First-principles data

Task: estimate the GGA-PBEsol result for barium cuprate (P4/mmm, tetragonal) (remark: without LO-TO splitting).
Answer: ω$_{max}$(Γ) 442 cm⁻¹

Task: estimate the GGA-PBEsol result for pyrochlore V$_2$Lu$_2$O$_7$ (external pressure of 6 GPa).
Answer: magnetic moment 0.18 Bohr magnetons per atom
When V2Lu2O7 (pyrochlore, Fd-3m) at ambient pressure is measured, the saturation moment per atom is 0.169 μB (4.2 K).

Q: What does HSE give for Cu$_4$Ca$_2$Te$_3$Se (Cm, monoclinic)?
A: The lowest optical-branch frequency at the BZ center (negative for an imaginary mode) is 39.58 cm⁻¹.

Task: estimate the GGA-PBEsol result for Zn$_3$Hg$_2$S$_5$ (R3m, rhombohedral) (uniaxial [11-20] strain of +2%, laterally clamped).
Answer: energy difference ΔE with respect to the unstrained lattice 2.536 meV/atom and stress along the uniaxial loading direction (positive for tension) 1.867 GPa

Task: estimate the r²SCAN result for AuTa (P4/mmm, tetragonal) (cell parameters taken from TaPt).
Answer: average DOS within approximately ±0.2 eV of the Fermi level 0.604 states/eV per atom, average Fermi velocity 6.883 10⁵ m/s, isotropically averaged Drude plasma energy 7.362 eV, intraband plasma energy for polarisation parallel to the basal plane 8.079 eV, intraband plasma energy for polarisation parallel to the c axis 5.664 eV and (ρλ)_avg over directions 7.146 10⁻¹⁶ Ω m²

Q: What does BEEF-vdW give for PtMoNbTi (F-43m, cubic) (cell parameters taken from TiNbMoCo)?
A: The average DOS within approximately ±0.2 eV of the Fermi level is 0.924 states/eV per atom and the average Fermi velocity is 3.466 10⁵ m/s.

Task: estimate the PET-OMAD-S (machine-learned potential) result for MoSi2-type Au$_2$Al.
Answer: average volume per atom 16.1 Å³ per atom

Task: estimate the r²SCAN result for PbMgCa (Pnma, orthorhombic).
Answer: average volume per atom 27.7 Å³ per atom

Task: estimate the r²SCAN result for Ti$_4$GeC$_2$S (P-6m2, hexagonal) (remark: doubtful).
Answer: c-axis resistivity due to electron-phonon scattering at 300 K 48.35 μΩ·cm

Q: What does optB88-vdW give for BAl$_4$Sb$_3$As$_2$ (R3m, rhombohedral) (remark: doubtful: it includes the strain energy of another functional's geometry)?
A: The E$_{form}$ is -0.04 eV/atom.

Q: What does r²SCAN give for Hg$_3$La$_2$Mg (P4/mmm, tetragonal)?
A: The E$_{form}$ is -0.47 eV/atom.

Task: estimate the MACE-MPA-0 (machine-learned potential) result for InSrClBr$_2$ (P2$_1$/m, monoclinic) (+2.4% biaxial strain parallel to (001)).
Answer: energy difference ΔE with respect to the unstrained lattice 2.818 meV/atom and average in-plane stress (tensile positive) 0.489 GPa

Q: What does PET-MAD-S 1.6 (machine-learned potential) give for SnSi$_5$As$_8$ (Pm, monoclinic)?
A: The E$_{form}$ is 0.11 eV/atom.

Q: What does MACE-MPA-0+D3(BJ) (machine-learned potential) give for In2AlBAs4 (Amm2) (+0.75% biaxial strain in the (001) plane)?
A: The lowest optical-branch frequency at the BZ center (negative for an imaginary mode) is 49.94 cm⁻¹.

Q: What does r²SCAN give for Li$_2$CsF$_3$ (Immm, orthorhombic)?
A: The E$_{form}$ is -3.01 eV/atom.

Q: What does r²SCAN give for Mn$_4$S$_3$Se (Cm, monoclinic) (remark: not the ground state)?
A: The maximum site-projected spin moment is 4.496 μ_B.

Q: What does r²SCAN give for BiGaO3 (Cm) (+2% biaxial strain in the (001) plane, other dimensions held)?
A: The energy difference ΔE with respect to the unstrained lattice is 7.903 meV/atom and the average in-plane stress (tensile positive) is 4.926 GPa.

Q: What does PET-OMat-S (machine-learned potential) give for Ga$_5$HfSc$_2$ (I4mm, tetragonal)?
A: The average volume per atom is 18.3 Å³ per atom.

Task: estimate the rVV10 result for NbTe$_2$Br$_2$ (P-1, triclinic).
Answer: computed energy gap 0.32 eV

Task: estimate the EAM (force field) result for Au$_3$Pt$_2$ (R-3m, rhombohedral) (-1% biaxial strain parallel to (0001)) (remark: without LO-TO splitting).
Answer: ω$_{max}$(Γ) 151 cm⁻¹

Q: What does GGA-PBEsol give for Nb2AuC (R-3m)?
A: The stiffness matrix element C13 is 151.8 GPa, the stiffness matrix element C33 is 350.8 GPa, the stiffness matrix element C44 is 81.38 GPa, the isotropically averaged Drude plasma energy is 4.918 eV, the intraband plasma energy for polarisation parallel to the basal plane is 5.253 eV and the intraband plasma energy for polarisation parallel to the c axis is 4.166 eV.

Q: What does r²SCAN give for chalcopyrite TlAgSe$_2$ (-1.5% biaxial strain parallel to (100))?
A: The energy difference ΔE with respect to the unstrained lattice is 1.380 meV/atom and the average in-plane stress (tensile positive) is -0.509 GPa.

Q: What does BLYP+U give for MgK$_2$GeO$_4$ (I-4, tetragonal)?
A: The m$_e$* is 0.43 m_e.

Q: What does MACE-MPA-0 (machine-learned potential) give for Sn$_2$Ag$_2$CaBa (C2, monoclinic)?
A: The maximum zone-centre phonon frequency ω$_{max}$ of the modelled cell is 137.2 cm⁻¹ and the ΔE$_{mix}$ vs. Imm2 BaAgSn and Imm2 CaAgSn is 10.72 meV/atom.

Q: What does DFT-LDA give for AlAgZr$_2$ (P4/mmm, tetragonal) (ε_[110] = +1.5%, uniaxial)?
A: The average volume per atom is 18.4 Å³ per atom.

Q: What does r²SCAN give for silver nitrate (R-3c, rhombohedral)?
A: The E$_{form}$ is -0.29 eV/atom.
In experiments on AgNO3 (Pbca), the formation enthalpy is -124.4 kJ/mol (298 K).

Q: What does r²SCAN give for Zr$_3$BN (R-3, rhombohedral) (cell parameters taken from Zr$_3$CN)?
A: The e-ph resistivity at 300 K (I ∥ ab) is 93.14 μΩ·cm, the c-axis resistivity due to electron-phonon scattering at 300 K is 105.4 μΩ·cm, the electron-phonon mass enhancement parameter λ is 0.741 and the electron MFP at 300 K is 2.078 nm.

Q: What does revM11 give for Th$_2$HgMgN$_4$ (Pmm2, orthorhombic)?
A: The computed energy gap is 4.99 eV.

Task: estimate the DFT-LDA result for ZrRhPdAu (Pmmm).
Answer: average volume per atom 15.6 Å³ per atom

Q: What does non-SCC DFTB (tight binding) give for α-quartz silica (-1% biaxial strain parallel to (0001))?
A: The average volume per atom is 12.1 Å³ per atom.
In the lab, unstrained SiO2 (P3221) shows a volume of 12.55 Å³/atom (diffraction).

Task: estimate the PBEsol+DMFT result for Ag2CoSnS4 (I-42m) (-0.8% biaxial strain in the (100) plane).
Answer: maximum PM-phase persistent d-shell moment 2.836 μ_B and maximum short-time (τ = 0) d-shell moment 2.877 μ_B

Q: What does GGA-PBEsol give for AlN (F-43m) (at 1.5 GPa) (remark: without LO-TO splitting)?
A: The ω$_{max}$(Γ) is 659 cm⁻¹.
In experiments on AlN (F-43m), the highest zone-centre phonon is 646 cm⁻¹ (film, infrared spectroscopic ellipsometry).